First-principles data

Task: estimate the HSE06+D3 result for thorium monosilicide (space group No. 62).
Answer: a-axis length 7.825 Å, cell length b 4.065 Å and c lattice constant 5.825 Å
Experimentally, it has a = 7.88, b = 4.15, c = 5.89 Å (diffraction, on the paper's own axes).

Q: What does HSE06 give for cubic perovskite potassium nickel trifluoride (remark: in its own antiferromagnetic order)?
A: The total magnetic moment per atom is 0.0 Bohr magnetons per atom.

Task: estimate the PBE+D3 result for niter (potassium nitrate).
Answer: theoretical minimum direct band gap 2.98 eV

Q: What does optB88-vdW give for hexagonal close-packed zinc?
A: The a-axis length is 2.608 Å and the c lattice constant is 5.293 Å.
In the lab, it shows a = 2.664, c = 4.945 Å (hcp, 298 K).

Q: What does revPBE give for platinum diselenide (space group No. 164) (remark: it relaxed far from the starting structure; the highest of several in any direction)?
A: The ωLO(Γ) is 220 cm⁻¹.

Q: What does RPBE give for LaOs₂ (space group No. 194)?
A: The formation energy per atom is 0.0 eV/atom.

Q: What does rVV10 give for CsCl-type ScAl?
A: The formation energy per atom is -0.4 eV/atom.

Task: estimate the revPBE result for half-Heusler MnNiSb (space group No. 216).
Answer: speed of sound for longitudinal waves 4.74 km/s, transverse elastic wave velocity 2.54 km/s and Debye temperature (ΘD) 325 K
As measured, it has a Debye temperature of 312 K (bulk value, inelastic neutron scattering).

Q: What does revPBE+D3 give for cesium silver bismuth bromide (space group No. 225) (remark: the highest polar mode's)?
A: The ωTO(Γ) is 139 cm⁻¹.

Q: What does QSGW with the vertex give for orthorhombic lithium thiogallate (based on the r2SCAN crystal structure)?
A: The theoretical minimum direct band gap is 5.07 eV.
Experiment gives it a band gap of 4.15 eV (orthorhombic Pna21, single crystal, optical absorption).

Task: estimate the r²SCAN result for orthorhombic TiPd martensite.
Answer: μ_spin(Ti) 0.70 μB

Q: What does PBEsol give for KCu₃S₂ (space group No. 12)?
A: The theoretical minimum direct band gap is 0.49 eV.
In the lab, it shows a band gap of 1.46 eV (powder, UV-vis absorption).

Q: What does AM05 give for RbSn2Br5 (space group I4/mcm)?
A: The a-axis length is 8.355 Å and the c lattice constant is 15.476 Å.
In experiments on RbSn2Br5 (I4/mcm), a = 8.433, c = 14.735 Å (tetragonal, (NH4)Pb2Br5 type, 295 K, neutron powder diffraction).

Q: What does rVV10, Reuss's bound, as under hydrostatic pressure give for barium manganese fluoride (space group No. 36)?
A: The bulk modulus B is 50 GPa.

Q: What does B3LYP give for C15 YIr2 (space group Fd-3m)?
A: The formation energy per atom is -1.0 eV/atom.
When it is measured, the formation enthalpy is -178 kJ/mol (give or take 0.029, by direct-synthesis calorimetry).

Q: What does LC-ωPBE give for Pb₄V₂O₄(Se₂O₅)(SeO₃)₄ (space group No. 43) (based on the r2SCAN crystal structure)?
A: The theoretical bandgap energy is 8.9 eV.

Q: What does r²SCAN-L give for cubic perovskite cesium calcium chloride?
A: The volume is 31 Å3/atom.

Task: estimate the r²SCAN-L result for barium hexaboride (space group No. 221).
Answer: a-axis length 4.262 Å
Experimentally, it has a = 4.269 Å (simple cubic CsCl structure).

Q: What does HSE06 with spin-orbit coupling give for Cs₂CuNbSe₄ (space group No. 70) (structure from r2SCAN with the rVV10 vdW correction)?
A: The theoretical bandgap energy is 2.5 eV.

Task: estimate the PBEsol result for 211 MAX phase Nb₂AlC.
Answer: speed of sound for longitudinal waves 7.30 km/s, transverse elastic wave velocity 4.33 km/s and Debye temperature (ΘD) 586 K
When it is measured, the longitudinal speed of sound is 7.12 km/s (by ultrasonic pulse echo, on a polycrystal), the transverse speed of sound is 4306 m/s (211 MAX phase) and the Debye temperature is 540 K (polycrystal, calorimetric, low-temperature heat capacity).

Task: estimate the LAK result for dicalcium germanide (space group No. 62).
Answer: formation energy per atom -0.6 eV/atom

Q: What does AM05 give for CsVO3 (space group Pbcm) (remark: it relaxed far from the starting structure)?
A: The volume is 23 Å3/atom.
In experiments on it, the volume is 19.11 Å³/atom (diffraction).

Task: estimate the DD-RSH-CAM with spin-orbit coupling result for InPS4 (space group I-4) (on the r2SCAN structure).
Answer: theoretical bandgap energy 4.2 eV
In the lab, it shows a band gap of 3.44 eV.

Q: What does HSE06, corrected for spin-orbit coupling give for 6H-perovskite Ba₃MgSb₂O₉?
A: The formation energy per atom is -2.3 eV/atom.

Q: What does HSE06 give for antimonselite (antimony selenide)?
A: The formation energy per atom is -0.3 eV/atom.
Measurements on it find a formation enthalpy of -127.6 kJ/mol (orthorhombic, 298 K).

Task: estimate the r²SCAN result for monoclinic CuF2 (space group P21/c).
Answer: atomisation energy per atom 3.72 eV/atom
Experiment gives it a cohesive energy of 3.55 eV per atom (heats of formation).

Task: estimate the r²SCAN result for cubic strontium chloride.
Answer: formation energy per atom -2.8 eV/atom
As measured, SrCl2 (Fm-3m) has a formation enthalpy of -828.4 kJ/mol (298 K).

Task: estimate the QSGW with the vertex result for wurtzite cadmium sulfide (space group No. 186) (structure from r2SCAN with the rVV10 vdW correction).
Answer: theoretical minimum direct band gap 2.70 eV
As measured, CdS (P63mc) has a band gap of 2.41 eV (wurtzite, 300 K).

Q: What does r²SCAN give for tetragonal thallium indium diselenide (space group No. 140)?
A: The polycrystalline Young's modulus E is 35.9 GPa, the effective isotropic Poisson ratio is 0.279, the elastic modulus C11 is 41.6 GPa, the elastic modulus C12 is 15.6 GPa, the elastic modulus C13 is 14.4 GPa and the elastic modulus C33 is 80.2 GPa.
When TlInSe2 (I4/mcm) is measured, the C11 is 42.11 GPa (single crystal, ultrasonic pulse-echo overlap), the C12 is 12.59 GPa (single crystal, ultrasonic pulse-echo overlap), the C13 is 8.93 GPa (single crystal, ultrasonic pulse-echo overlap) and the C33 is 83.54 GPa (single crystal, ultrasonic pulse-echo overlap).

Q: What does HSEsol give for CuAlTe2 (space group I-42d)?
A: The volume is 27 Å3/atom.

Task: estimate the SCAN result for Cu3Au-type PdCu₃.
Answer: formation energy per atom -0.1 eV/atom

Q: What does PBE give for HoAu₂ (space group No. 139)?
A: The a-axis length is 3.729 Å and the c lattice constant is 9.038 Å.
As measured, HoAu2 (I4/mmm) has a = 3.677, c = 8.942 Å (diffraction).